Formula  Space group  Case  Theory  Remark  Result  lab value
Na2H16SO12  P-1  -  r2SCAN+D3(BJ)  doubtful: the cell isn't fully relaxed  mean electron effective mass 0.52 electron masses  -
Nb2Ir2GaBi  I-42d  -  MACE-MPA-0 (machine-learned potential)  without LO-TO splitting  highest zone-center phonon frequency 199 cm⁻¹  -
LiYBr4  P2/m  +1% uniaxial strain along [010]  HSE06+D3  -  lattice constant a 6.775 Å; lattice constant b 4.114 Å; lattice constant c 6.896 Å; density 3.768 g/cm³; mean distance to the nearest neighbour 2.771 Å; shortest distance from Y to its first shell of neighbours 2.738 Å  -
WPd2Pt  I4/mmm  (001) biaxial strain, ε∥ = +4.5%, ε⊥ = 0  PBEsol  -  density of states within about 0.2 eV of the Fermi level 0.735 states/eV per atom; mean Fermi velocity 3.864 10⁵ m/s; energy relative to the unstrained cell 103.0 meV/atom; mean in-plane stress, positive in tension 22.09 GPa  -
Ti2SnPtS8  P3m1  -  GLLB-SC  -  hole mass (harmonic mean over directions) 1.900 m_e  -
Hg3SnSe2Te2  P4/mmm  -  PET-OMAD-S (machine-learned potential)  without LO-TO splitting  highest zone-center phonon frequency 147 cm⁻¹  -
A15 Mo3Pt  Pm-3n  -1% biaxial strain in the (001) plane  r2SCAN  -  volume 15.3 Å³ per atom  unstrained Mo3Pt (Pm-3n): volume = 15.50 Å³/atom (diffraction)
Ga2BPAs2  Imm2  (001) in-plane biaxial strain of +3%  HSE06  -  calculated smallest direct gap 1.367 eV; hole mass (harmonic mean over directions) 0.198 m_e; energy relative to the unstrained cell 17.02 meV/atom; mean in-plane stress, positive in tension 4.745 GPa  -
Pb3CGe2  Imm2  at p = 6 GPa  PBEsol  -  calculated band gap 0.00 eV  -
LiHg2AlSe4  I-4  -  HSE12+SOC  -  elastic Debye temperature 199.8 K  -
V2TiSi2C5  P3m1  (0001) in-plane biaxial strain of -0.5%  r2SCAN  -  energy relative to the unstrained cell 0.798 meV/atom; mean in-plane stress, positive in tension -2.132 GPa  -
Ta8N  P42/mnm  -  optB88-vdW  -  density of states within about 0.4 eV of the Fermi level 0.805 states/eV per atom  -
CaLaNi4As4  P4/mmm  -  HSE06  -  density of states within about 0.2 eV of the Fermi level 0.305 states/eV per atom; shear modulus (Hill average) 56.19 GPa; Young's modulus (Hill average) 143.8 GPa; elastic constant C11 204.5 GPa; elastic constant C12 44.37 GPa; elastic constant C13 76.46 GPa  -
kesterite Cu2ZnSiS4  I-4  on the lattice of Cu2ZnGeS4  HSE06  -  mean electron effective mass 0.23 electron masses  -
AuAlS2  I-42d  -  MS2  -  calculated smallest direct gap 1.105 eV  -
low-temperature monoclinic BaBiO3  P21/c  +1% biaxial strain in the (001) plane  r2SCAN  -  volume 16.8 Å³ per atom  unstrained BaBiO3 (P21/c): volume = 16.36 Å³/atom (diffraction)
SrAg4Zn  P-6m2  +1% biaxial strain in the (0001) plane  HSE06  -  energy relative to the unstrained cell 1.320 meV/atom; mean in-plane stress, positive in tension 0.886 GPa  -
GeSc2S4  Cmme  -  PBEsol  doubtful: it relaxed to a cell whose proportions differ from the given one's by over 8%  mean electron effective mass 0.51 electron masses  -
HfZrB2  P4/mmm  -  LDA  doubtful: it includes the strain energy of another functional's geometry  formation energy -0.39 eV per atom  -
cubic double perovskite Ba2UZnO6  -  (001) in-plane biaxial strain of +1.5%  SevenNet-0 (machine-learned potential)  -  volume 15.5 Å³ per atom  -
IrRhCoCu  P3m1  parallel spin alignment  LDA  -  net magnetic moment 0.63 μB per atom  -
SnGe11  C222  (010) in-plane biaxial strain of -1.5%  HSE06  -  calculated band gap 0.51 eV  -
Cs2Sr2PAs  P4mm  -  HSE06  -  bulk modulus 19 GPa  -
Zr3Ni4Ge4  Immm  -  r2SCAN  -  longest distance from Ge to its first shell of neighbours 2.875 Å  -
BaMn2As2O  P4/mmm  ↑↑↓ spin order  LDA  -  density of states within about 0.4 eV of the Fermi level 0.651 states/eV per atom; spin polarisation near the Fermi level -10.00 %; largest spin moment on one atom 2.884 μB; energy relative to the parallel start 8.872 meV per Mn atom  -
BaFePtP2  F222  -  MACE-MPA-0 (machine-learned potential)  -  volume 19.9 Å³ per atom  -
CaPt3Si2  P6/mmm  -  SevenNet-l3i5 (machine-learned potential)  -  shear modulus (Hill average) 43.51 GPa; Young's modulus (Hill average) 118.9 GPa; elastic constant C11 185.5 GPa; elastic constant C12 102.4 GPa; elastic constant C13 127.8 GPa; elastic constant C33 299.1 GPa  -
VCdBr4  C2/m  ↑↑↓ spin order  GAM  -  net magnetic moment 0.17 μB per atom  -
FeRu4In5  P4/mmm  -  HSE06  -  calculated band gap 0.00 eV  -
ReTe2Cl12  P-1  uniaxial strain ∥ [001]: +2.4%, transverse dimensions constant  rev-vdW-DF2  -  largest spin moment on one atom 2.193 μB; energy relative to the unstrained cell 0.557 meV/atom; uniaxial stress, positive in tension 0.554 GPa  -
Mg4Pt2Ag  R-3m  (0001) in-plane biaxial strain of -0.8%  HSE06  -  calculated band gap 0.00 eV  -
Cs3SO4H  P-43m  -  r2SCAN  -  formation energy -1.63 eV per atom  -